First-principles data

r2SCAN meta-GGA predicts that Cs2NbSbW2O12 in C2/m, No. 12 has a ΔH$_{f}$ of -2.4 eV/atom. r2SCAN meta-GGA gives the (11$\bar{2}$0) surface of elemental silver (Ag) in R$\bar{3}$m (7.1 Å film) a specific surface energy of 1.1 J/m². When Ag (Fm-3m) is measured, the mean surface energy is 1.13 J/m². DFT (PBE) predicts that a (100)-oriented Na$_{4}$AgCl$_{5}$ surface in Immm (6.0 Å film) has an electron affinity (EA) of 3.5 eV. DFT (PBEsol) predicts that a (100) film of Pt3Au2Cu (about 9 Å thick (on the ordered crystal's own axes), with Ag for the outermost Au) (remark: doubtful) has a N(E) within ~0.2 eV of E$_{F}$ of 0.644 states/eV per atom. DFT (PBEsol) gives Pb substituting for Ta in TaNbWP3 in P3m1 (1 in 4) (remark: doubtful: it includes the strain energy of another functional's geometry) a substitution energy E$_{sub}$ of 6.0 eV. PW91 gives bismuth-site molybdenum ($\mathrm{Mo_{Bi}}$) (site 2 of 4) in Bi$_{2}$Se in P$\bar{3}$m1 (12.5% Mo) a spin polarisation of the electronic states near the Fermi level of 17.13 %. BLYP gives a (001)-oriented rock-salt zirconium mononitride surface in Fm$\bar{3}$m (9.1 Å film) (remark: doubtful: it includes the strain energy of another functional's geometry) a specific surface energy of 1.1 J/m². MACE-MPA-0 (machine-learned potential) gives ordered Ge$_{0.5}$SiSn$_{0.5}$C in P3m1 (remark: without LO-TO splitting) a highest Γ-point phonon frequency of 726 cm^-1. r²SCAN+D3(BJ) gives Sb2SSeTe in R3m a cell volume per atom of 28 Å³ per atom. MACE-MPA-0 (machine-learned potential) predicts that a (11$\bar{2}$0)-oriented WC-type vanadium mononitride surface (5.4 Å film) has a specific surface energy of 2.0 J/m². DFT (PBE) gives a (10$\bar{1}$0)-oriented hcp elemental iron surface (4.3 Å film) (remark: doubtful) an average distance from each atom to its closest neighbor of 2.347 angstrom, a slab thickness d between the centres of the outermost atoms of 2.550 angstrom and a closest atom–atom distance of 2.347 angstrom. DFT (PBEsol) gives a (10$\bar{1}$0)-oriented Ti$_{2}$NbN$_{3}$ surface in P$\bar{3}$m1 (7.8 Å film) a specific surface energy of 2.8 J/m². DFT-LDA gives a neutral germanium monovacancy ($\mathrm{V_{Ge}}$) in alpha-quartz germanium oxide (27-atom cell, Ge-rich) (remark: doubtful: it includes the strain energy of another functional's geometry) an energy of formation of 11.9 eV. DFT (PBE) gives Sr$_{2}$LaIn in Fm$\bar{3}$m a N(E) within ~0.4 eV of E$_{F}$ of 1.567 states/eV per atom, a C$_{11}$ of 12.00 GPa, a C$_{12}$ of 25.03 GPa, a C$_{44}$ of 18.80 GPa and a highest phonon frequency at q = 0 for the cell used in the calculation of 99.59 cm^-1. DFT (PBEsol) predicts that ordered Sn$_{1.5}$GeSi$_{0.5}$N$_{4}$ in Pm has a VRH shear modulus G of 48.72 GPa, a Young's modulus (Voigt–Reuss–Hill average) of 130.7 GPa, a Poisson's ratio ν$_{H}$ in the Hill approximation of 0.341 and an empirical Vickers hardness estimate of 7.357 GPa. MACE-MPA-0 (machine-learned potential) gives Pb$_{2}$AlTaO$_{6}$ in Fm$\bar{3}$m a cell volume per atom of 13 Å³ per atom. DFT (PBE) predicts that a (100)-oriented ZrSnTe surface in P4/nmm (8.2 Å film) (remark: doubtful) has a N(E) within ~0.2 eV of E$_{F}$ of 0.357 states/eV per atom. DFT-LDA predicts that beta-gallia in C2/m (remark: doubtful: it includes the strain energy of another functional's geometry) has a ΔH$_{f}$ of -2.2 eV/atom. When it is measured, the formation enthalpy is -1089.1 kJ/mol (monoclinic, 298 K). DFT (PBE) gives the (11-20) surface of HfZrN2 in P-6m2 (9.5 Å film) a specific surface energy of 2.4 J/m². DFT (PBE) gives the (001) surface of Ta2TiC3 in Immm (18.8 Å film) a specific surface energy of 3.7 J/m². r²SCAN+rVV10 gives a sheet of 2H-WS2 in P63/mmc (2 layers) an electron affinity (EA) of 4.0 eV. When WS2 (R3m) is measured, the electron affinity is 3.62 eV (film, 1 layer, inverse photoemission with UPS). DFT (PBE) predicts that a (0001) surface slab of HfSn$_{2}$ (about 13 Å thick, with Ga for the outermost Sn) has a work function of 3.7 eV. DFT (PBE) predicts that a (110)-oriented TiVSi$_{4}$ surface in F222 (6.1 Å film) has an average distance from each atom to its closest neighbor of 2.460 angstrom, a slab thickness d between the centres of the outermost atoms of 5.240 angstrom and a closest atom–atom distance of 2.434 angstrom. PBE+D3(BJ) predicts that a neutral germanium-on-silicon antisite ($\mathrm{Ge_{Si}}$) (next to 3 C and 1 Ge) in GeSi$_{5}$C$_{5}$Sn in Cm (36-atom cell) has a calculated gap between the highest occupied and lowest unoccupied levels of 0.072 eV. PBE+D3(BJ) predicts that a neutral calcium monovacancy ($\mathrm{V_{Ca}}$) in antiperovskite Ca$_{3}$SnO (35-atom cell, from the pure elements) (remark: doubtful: it includes the strain energy of another functional's geometry) has an energy of formation of 2.5 eV. DFT-LDA predicts that a (110)-oriented zircon-type hafnium orthosilicate surface (11.6 Å film) (remark: doubtful: it includes the strain energy of another functional's geometry) has a specific surface energy of 1.8 J/m². r²SCAN+D3(BJ) predicts that ordered In$_{0.5}$Ga$_{0.5}$AlSe$_{2.5}$S$_{0.5}$ in Pm (remark: doubtful: it includes the strain energy of another functional's geometry) has a ΔH$_{f}$ of -0.8 eV/atom. r2SCAN meta-GGA gives a neutral nickel monovacancy ($\mathrm{V_{Ni}}$) (site 1 of 3) in CoNi$_{3}$Si$_{4}$ in Pm (32-atom cell) a N(E) within ~0.4 eV of E$_{F}$ of 0.266 states/eV per atom. DFT-LDA predicts that molybdenum-site vanadium in a sheet of molybdenum(IV) selenide (MoSe$_{2}$) (14.3% V) (remark: doubtful: the moment doesn't fit the electron count, so bands are partly filled on this k-mesh) has a net spin magnetization integrated over the cell of 0.556 μB and a max. atomic spin moment m$_{s}$ of 0.277 μB. rSCAN predicts that ordered Cs$_{0.25}$Rb$_{0.75}$Au in P4/mmm has a calculated largest energy gap near the Fermi level of 0.542 eV and a calculated gap between the highest occupied and lowest unoccupied levels of 0.542 eV. DFT-LDA predicts that ordered Ta$_{0.5}$Nb$_{0.5}$Ru in P4/mmm has a N(E) within ~0.2 eV of E$_{F}$ of 0.909 states/eV per atom. DFT (PBE) gives a (001)-oriented Co$_{2}$GaAs surface in P2$_{1}$ (9.4 Å film) a work function of 4.5 eV.